| crystal | space group | case | theory | bulk modulus B_0 [GPa] | expt. |
|---|---|---|---|---|---|
| Nb2SrBa3O9 | P321, trigonal | - | r2SCAN | 95 | - |
| Ta2Hf3N3 | I4/mmm, tetragonal | - | r2SCAN | 251 | - |
| CsHg3SbO6 | R-3 | - | r²SCAN+rVV10 | 35 | - |
| GaCuPt2 | I4/mmm, tetragonal | - | r2SCAN | 214 | - |
| M'-type TaLuO4 | - | - | r2SCAN | 134 | - |
| LaIr2AlSi | I4mm | - | PBE | 135 | - |
| half-Heusler LuPdBi | F-43m | - | r²SCAN+rVV10 | 96 | - |
| ReW2B3 | Cmcm, orthorhombic | - | r2SCAN | 363 | - |
| Ga5V2 | P4/mbm, tetragonal | - | PBE | 114 | - |
| Heusler AlHfNi2 | - | - | r2SCAN | 174 | - |
| LuNi2B2 | I4/mmm | no spin | r2SCAN | 198 | - |
| MoN | Pm-3m | - | r2SCAN | 334 | MoN (P63mc): bulk modulus 360 GPa (polycrystal, ultrasonic velocities) |
| AlRbSi | P4/nmm, tetragonal | - | r²SCAN+rVV10 | 25 | - |
| AlGa2Ru3 | P4/mmm, tetragonal | - | r2SCAN | 227 | - |
| Nb5Se4 | I4/m, tetragonal | - | r2SCAN | 122 | - |
| Al2AuAgCa | P4/nmm, tetragonal | - | r2SCAN | 81 | - |
| CaSiN2 | Pna21, orthorhombic | - | r2SCAN | 142 | - |
| Ta3CP | Cmcm | - | r2SCAN | 260 | - |
| CoReW2 | Cmcm, orthorhombic | - | r2SCAN | 247 | - |
| ScHoO2Cl2 | P21/m, monoclinic | - | r²SCAN+rVV10 | 47 | - |
| Na2AgCu3O6 | C2/m | - | r²SCAN+rVV10 | 75 | - |
| GaNiZr | P63/mmc, hexagonal | - | r2SCAN | 143 | - |
| GaTa4C3 | P63/mmc, hexagonal | ISPIN = 1 | r2SCAN | 254 | - |
| Th4U3Tc3 | P63mc | - | r2SCAN | 78 | - |
| Pt5Ru4Sb | Cmmm, orthorhombic | - | r2SCAN | 250 | - |
| LiB6S3 | C2/m | - | PBE | 103 | - |
| Bi2Mg2Ba | P-3m1, trigonal | - | r²SCAN+rVV10 | 37 | - |
| alpha-CdSO4 | - | - | PBE | 52 | - |
| MgEuLa | I4mm, tetragonal | - | PBE | 25 | - |
| HfCO4 | I41/amd | - | PBE | 207 | - |
| ZnPt2La2 | Immm, orthorhombic | - | r2SCAN | 98 | - |
| EuB6 | Pm-3m, cubic | - | r2SCAN | 158 | bulk modulus 157 GPa (single crystal, 298 K, X-ray compression) |